First-principles data

## BiLuO3 (P3m1, #156)
PBE results
bulk modulus B: 133 GPa

## PbMgSSe (R3m, #160)
PBEsol results
formation energy per atom: -0.8 eV per atom

## 6H-SiC (P6_3mc, #186), started as P63mc
PBEsol results
formation energy per atom: -0.3 eV per atom
experimental value: formation enthalpy -65.2 kJ/mol (6H, 298 K)

## ordered Ge0.5Si0.5O2 (P-42_1m, #113), +1.2% biaxial strain in the (001) plane
rigid-ion Morse (force field) results
volume per atom: 9 Å3/atom

## GeSSe (P3m1, #156)
LDA results
single-crystal elastic constant C44: 12.01 GPa

## 3R-WS2, at 0.5 GPa
HSE06@PBE results
calculated E_gap: 1.3 eV
experimental value: WS2 (3R, R3m) at ambient pressure: optical gap 2.07 eV

## ZnIn2GeO6 (I4/m, #87)
PBEsol results
theoretical density: 6.993 g/cm^3
mean nearest-neighbour (NN) spacing: 1.939 angstrom
a: 5.504 angstrom
c: 7.268 angstrom
⟨dNN⟩ (In site, 4-fold coordination): 2.221 angstrom

## Ge2Bi2Te5 (R3m, #160), +2.25% biaxial strain in the (0001) plane, other dimensions held
PBE0 results
remark: doubtful: the step to a band edge, which was taken from another method's bands, may not hold here
calculated direct band gap: 0.794 eV

## NaLaTi2O6 (I-42m, #121)
HSE06 results
calculated direct band gap: 3.625 eV

## ReO3-type WO3, -1% uniaxial strain along [110]
PBE results
remark: doubtful
average electron effective mass: 0.24 mₑ
experimental value: unstrained WO3 (P21/c): electron mass 0.9 m_e (298 K, approximate value)

## Cu (Fm-3m), +3% biaxial strain in the (110) plane, other dimensions held
PBE results
mean nearest-neighbour (NN) spacing: 2.568 angstrom
shortest Cu nearest-neighbour distance: 2.568 angstrom
longest Cu bond length in the first coordination shell: 2.645 angstrom

## ZrPtS2Se2, freestanding sheet
GFN1-xTB (tight binding) results
remark: doubtful
average electron effective mass: 0.73 mₑ

## Ce2NAs (P3m1, #156)
r2SCAN results
net magnetic moment μ: 0.5 μB per atom

## GaAs (I4mm, #107), at 1.5 GPa
optB88-vdW results
volume per atom: 21 Å3/atom
experimental value: GaAs (F-43m) at ambient pressure: volume 22.59 Å³/atom (diffraction)

## GeZn5O6 (P3m1, #156)
PBE results
direction-averaged hole mass mh (harmonic mean): 2.989 mₑ

## SnSSe, freestanding sheet, +2.4% biaxial strain in its plane
HSE06 results
calculated E_gap: 1.9 eV

## SnBrI, sheet, on the lattice of PbBrI
PBE results
remark: doubtful
IP: 6.5 eV

## Zr2HfO6 (I4/mmm, #139), at 4.5 GPa
r2SCAN results
calculated E_gap: 4.0 eV

## Sn4SSeTe2 (Pm, #6)
HSE03 results
calculated E_gap: 0.9 eV

## W2MoSi6 (C222, #21), -0.5% biaxial strain in the (001) plane
PBE results
energy difference ΔE with respect to the unstrained lattice: 0.892 meV/atom
avg. in-plane stress (+ = tension): -2.134 GPa

## 4H-ZnS
PBE results
softest optical mode frequency at q = 0 (negative if unstable): 54.08 cm⁻¹
average ε∞: 5.886
direction-averaged n(0): 2.426
extraordinary minus ordinary refractive index: 0.010
experimental value: ZnS (F-43m): refractive index 2.34 (at 671 nm); ZnS (phase not stated): electronic permittivity 5.2 (optical dielectric constant); ZnS (wurtzite, P63mc): size of the birefringence 0.004 (single crystal, at 1400 nm)

## CdF2 (P4_2/mnm, #136), +2.4% biaxial strain in the (001) plane
PBE results
average electron effective mass: 0.43 mₑ
experimental value: unstrained CdF2 (Fm-3m): electron mass 0.4 m_e

## TiO (P6_3/mmc, #194)
SevenNet-l3i5 (machine-learned potential) results
energy per atom referenced to the C2/m structure: 42.20 meV/atom

## ordered Cd0.8Hg0.2Se (P3m1, #156), -1.2% biaxial strain in the (0001) plane
r2SCAN results
strain along the (0001) plane normal: 1.095 %

## Mn (Fm-3m, #225), started as Fmmm
PBE results
D(EF): 1.535 states/eV per atom
Fermi velocity averaged over the Fermi surface: 3.970 10⁵ m/s
energy relative to the face-centred cubic (fcc) structure: 0.00 meV/atom

## CoAl2 (Cmmm, #65)
WC results
average DOS within approximately ±0.2 eV of the Fermi level: 0.424 states/eV per atom

## Ba2TiTaO6 (P4/mmm, #123), +2.4% uniaxial strain along [001]
r2SCAN results
average DOS within approximately ±0.2 eV of the Fermi level: 0.248 states/eV per atom
energy difference ΔE with respect to the unstrained lattice: 5.378 meV/atom
uniaxial stress σ (positive in tension): 5.440 GPa

## GeSb2SeTe3 (R3m, #160)
rev-vdW-DF2 results
volume per atom: 30 Å3/atom

## SnSi3C2Ge2 (Pmm2, #25)
PBEsol results
volume per atom: 16 Å3/atom

## cubic Rb2PtI6
PBE results
calculated direct band gap: 0.494 eV
experimental value: optical gap 1.33 eV (powder)

## Na4PbO4 (P-1, #2)
PBEsol results
volume per atom: 16 Å3/atom

## ordered GaAs0.5Sb0.5 (Pmm2, #25), +2% biaxial strain in the (001) plane, other dimensions held
CHGNet 0.3.0 (machine-learned potential) results
energy difference ΔE with respect to the unstrained lattice: 5.082 meV/atom
avg. in-plane stress (+ = tension): 1.493 GPa